With r²SCAN, we obtain for ScRhAl5 (space group P4/mmm) a r2SCAN square-wire resistivity ρ (w = 8 nm, T = 300 K) of 23.2 micro-ohm cm.
Calculations on K2RhGaH6 (space group Fm-3m) with a calculation of effective masses (r2SCAN on HSE06's structure, without spin-orbit coupling) yield a mean hole effective mass mh* of 0.15 mₑ, a conduction-band density of states effective mass of 4.73 mₑ, a lightest principal electron mass of 0.30 mₑ, a m*e along the heaviest axis of 0.30 mₑ, an energy separation to the next conduction band at the CBM of 0.99 eV and a hole density-of-states effective mass of 0.45 mₑ.
With r²SCAN, we obtain for ZnSnS2 (space group Pnma) a density of 4.40 g/cm3 and an E_coh of 3.36 eV/atom.
With r2SCAN+U, we obtain for Na2MgNi3O8 (space group R-3m) an average volume per atom of 10.9 Å^3/atom.
With r²SCAN, we obtain for orthorhombic TbAgPo2 (space group No. 19) a density of 8.84 g/cm3 and a signed distance to the hull of all other phases (positive above) of 39 meV atom⁻¹.
Calculations on W2XeS4 (space group P-6m2) with r2SCAN+rVV10, averaged at 300 K yield a mean hole effective mass mh* of 1.14 mₑ.
Calculations on orthorhombic LuNbCo2Ge4 (space group No. 71) with r²SCAN yield a formation enthalpy of -0.41 eV/atom.
Calculations on cubic Rb2NaScF6 (space group No. 225) with HSE yield a calculated electronic band gap of 9.53 eV.
With GGA-PBEsol, we obtain for hexagonal LaZn4Ga (space group No. 187) a formation enthalpy of -0.32 eV/atom.
Calculations on Cs2As4O7 (space group Pmma) with HSE yield a calculated electronic band gap of 4.12 eV.
Calculations on SrMgSi (space group P4/nmm) with rev-vdW-DF2 yield an average volume per atom of 25.5 Å^3/atom.
With rev-vdW-DF2, we obtain for CsBiF4 (space group P21/c) an average volume per atom of 18.1 Å^3/atom.
Calculations on orthorhombic thallium tellurite (Tl2TeO3) (space group No. 33) with r2SCAN+rVV10 yield a density of 8.16 g/cm3 and an E_coh of 3.63 eV/atom.
With r²SCAN, we obtain for post-aragonite strontium carbonate an average volume per atom of 11.6 Å^3/atom. In the lab, SrCO3 (Pnma) shows a volume of 12.95 Å³/atom (diffraction).
Calculations on orthorhombic cadmium silicon phosphide (CdSiP2) (space group No. 26) with r²SCAN yield an electronic dielectric constant of 9.42.
With DD-r2SCANH with spin-orbit coupling, we obtain for tetragonal KIBr2Cl2 (space group No. 108) an excess of the smallest direct bandgap over the fundamental bandgap at the DD-r2SCANH level of 0.02 eV.